Crystal; Space group; System; Functional; Remark; Result; measured
Ti2AgCu; P4mm; (110) surface, 4.5 Å film; DFT (PBEsol); -; DOS near E_F (about ±0.2 eV) 1.282 states/eV per atom; -
ordered AlP0.6Sb0.4; I-4m2; neutral Sb vacancy, 30-atom supercell, referenced to the pure elements; MACE-MPA-0 (machine-learned potential); -; defect formation enthalpy ΔH_f 2.4 eV; -
ZrTiSi2; Pmn21; -; DFT (PBEsol); -; DOS near E_F (about ±0.2 eV) 0.302 states/eV per atom; -
SnPt3S2Se6; P2/m; -; PET-OMat-S (machine-learned potential); doubtful: it includes the strain energy of another functional's geometry; formation enthalpy -0.4 eV/atom; -
PdNiSi(10-10) slab; P-62m; thickness t = 15.8 Å; DFT (PBEsol); -; DOS near E_F (about ±0.2 eV) 0.296 states/eV per atom; -
zinc-blende cadmium telluride(110) slab; -; thickness t = 6.9 Å; HSE06@PBE; -; ionization potential 5.6 eV; ionisation energy = 5.8 eV ((110) face)
ordered NiGe0.5Si0.5(010) slab; P21/m; thickness t = 3.4 Å; SevenNet-l3i5 (machine-learned potential); -; surface energy per unit area 1.0 J m⁻²; -
BiSbSe3; R3m; 2D form, 3-layer-thick film; hybrid DFT (HSE06); doubtful; ionization potential 5.6 eV; -
LaRh2B2C; I4/mmm; (100) surface, 5.8 Å film; DFT (PBEsol); -; "average nearest-neighbor distance 1.910 Å; film thickness (nucleus to nucleus) 3.963 Å; closest atom–atom distance 1.465 Å"; -
NiAl2; P-3m1; -; DFT (PBEsol); doubtful; mean Fermi speed 5.814 10⁵ m/s; -
MgHfTiO5; C2/m; -; DFT (PBEsol); -; formation enthalpy -3.2 eV/atom; -
Cd2Hg2MgZnTe6; C2; -; GLLB-SC; -; hole conductivity effective mass (directional harmonic mean) 0.173 mₑ; -